Computed values

TiSnPtS₆ (space group R3, No. 146) / r2SCAN+D3(BJ) / enthalpy of formation: -0.83 eV per atom
LiCaBi (space group P6₃mc, No. 186) / r²SCAN / enthalpy of formation: -0.80 eV per atom
MgMoF₆ (space group R-3, No. 148) / GGA-PBEsol / N(E) within ~0.2 eV of EF: 0.873 states/eV per atom / spin polarization P close to the Fermi level: 100 % / maximum local spin moment: 1.241 Bohr magnetons
Sc₃In₂Al₂N₇ (space group R-3m, No. 166) / vdW-DF-cx / hole effective mass (harmonic mean over directions): 0.577 m_0
ordered Mg₀.₅Cd₀.₅SnO₃ (space group Pm, No. 6) / AK13 (remark: doubtful) / hole effective mass (harmonic mean over directions): 1.874 m_0
CdNiC2O6 (space group R-3), -1% biaxial strain in the (0001) plane / r²SCAN / wavenumber of the lowest-lying optical phonon at the Brillouin zone centre (negative if imaginary): 137.2 cm^-1
Ti₂W₃ (space group R-3m, No. 166) / EAM (force field) / wavenumber of the lowest-lying optical phonon at the Brillouin zone centre (negative if imaginary): 125.7 cm^-1
Cu₂AgC₃N₃S₃ (space group Cm, No. 8) / r2SCAN-L / volume per atom: 18.8 Å^3/atom
YHfZn4 (space group P4/mmm) / GGA-PBEsol / basal-plane resistivity scaling figure of merit (ρ0λ): 9.529 10⁻¹⁶ Ω m² / ρλ figure of merit for c-axis transport: 15.49 10⁻¹⁶ Ω m² / Poisson's ratio νH in the Hill approximation: 0.283 / polycrystalline longitudinal sound velocity: 4.212 km s⁻¹ / polycrystalline shear wave velocity: 2.315 km s⁻¹ / elastic-constant Debye temperature TD: 297.4 K
vanadium diboride (VB₂) (space group R-3m, No. 166), -1.6% strain applied along the [0001] axis / r²SCAN / volume per atom: 8.2 Å^3/atom [measured: unstrained VB2 (P6/mmm): volume = 7.82 Å³/atom (diffraction)]
beryllium oxide (BeO) (space group F-43m, No. 216), ε_biax = +3% in the (001) plane / r²SCAN / volume per atom: 7.1 Å^3/atom [measured: unstrained BeO (P63mc): volume = 6.90 Å³/atom (diffraction)]
sulfur trioxide (SO₃) (space group P2₁/c, No. 14), ε_biax = +2% in the (010) plane / PBE0-1/3 / theoretical smallest direct gap: 9.326 eV
TiNbAl₂ (space group P4/mmm, No. 123) / r²SCAN / volume per atom: 16.3 Å^3/atom
Ba2MoCuN (space group P4/mmm) / GGA-PBEsol / volume per atom: 24.9 Å^3/atom
TaMo (space group Cmme) / LDA / theoretical bandgap: 0.00 eV
Rb₃YCl₆ (space group R-3, No. 148) / GGA-PBEsol / average electron effective mass: 0.50 m_0
NbV₂ (space group I4₁/amd, No. 141) / HISS / theoretical bandgap: 0.00 eV
LaPdAs (space group I4₁md, No. 109) / GGA-PBEsol / second-order elastic constant C33: 191.7 GPa / second-order elastic constant C44: 31.50 GPa / Poisson's ratio νH in the Hill approximation: 0.343 / polycrystalline longitudinal sound velocity: 4.381 km s⁻¹ / polycrystalline shear wave velocity: 2.140 km s⁻¹ / elastic-constant Debye temperature TD: 255.4 K
Ti₆TaMoGe₄ (space group C2/m, No. 12) / r²SCAN / N(E) within ~0.4 eV of EF: 0.692 states/eV per atom
LaTaO4 (space group I41/a) / r²SCAN / second-order elastic constant C11: 193.1 GPa / second-order elastic constant C12: 128.2 GPa / second-order elastic constant C13: 71.17 GPa / second-order elastic constant C33: 166.2 GPa / second-order elastic constant C44: 33.98 GPa
HfTiAu (space group P4/nmm, No. 129) / LDA / N(E) within ~0.2 eV of EF: 0.453 states/eV per atom
Na₂CdSiS₃Te (space group Cm, No. 8) / LDA / average electron effective mass: 0.21 m_0
CaSn₂S₃ (space group I4/mmm, No. 139) / GGA-PBEsol / G_VRH: 33.20 GPa / Hill Young's modulus EH: 84.19 GPa / second-order elastic constant C11: 106.6 GPa / second-order elastic constant C12: 58.07 GPa / second-order elastic constant C13: 17.00 GPa / second-order elastic constant C33: 146.4 GPa
Ge₂Si (space group I4₁/amd, No. 141), ε_biax = +1% in the (110) plane / MS2 / theoretical bandgap: 0.68 eV